DFT results

At the PBEsol level, the neutral point defect V_{Hf} in HfZrCN [R3m] (periodic cell with 28 atoms) shows a N(E) within ~0.4 eV of EF of 0.172 states/eV per atom.
According to PBEsol, the neutral point defect Si_{Ge} (site 1 of 5) in ordered Si0.5Ge0.5 [P1] (periodic cell with 30 atoms) has an avg. 1NN radial relaxation around the defect (+ outward, − inward) of -0.040 Å and a maximum host-atom displacement of 0.042 Å.
According to LDA, the (11-20) surface plane of Sn4GeSeTe4 [R3m] (t_film = 8.8 Å) (remark: doubtful: it includes the strain energy of another functional's geometry) has a surface energy σ of 0.37 J m-2.
According to r²SCAN, Sr2ZrTiO6 [P4mm] has a volume per atom of 13.2 A^3/atom.
According to r²SCAN, a neutral O interstitial in rhodochrosite (MnCO3) [R-3c] (40-atom cell, from the pure elements) has a formation energy E_f of 2.62 eV.
According to PBE+D3(BJ), Sn3SSe5 [R3] has a calculated VBM–CBM gap of 0.48 eV. Experimentally, Sn3SSe5 (alloy, P-3m1) has an optical gap of 1.41 eV (300 K, piezoreflectance).
According to HSE06@PBE, the (11-20) surface of PbSb2O6 [P-31m] (8.1 Å film) has a VBM depth below vacuum of 8.18 eV.
According to PBE, ordered CdS0.5Se0.5 [P3m1] has a volume per atom of 27.9 A^3/atom.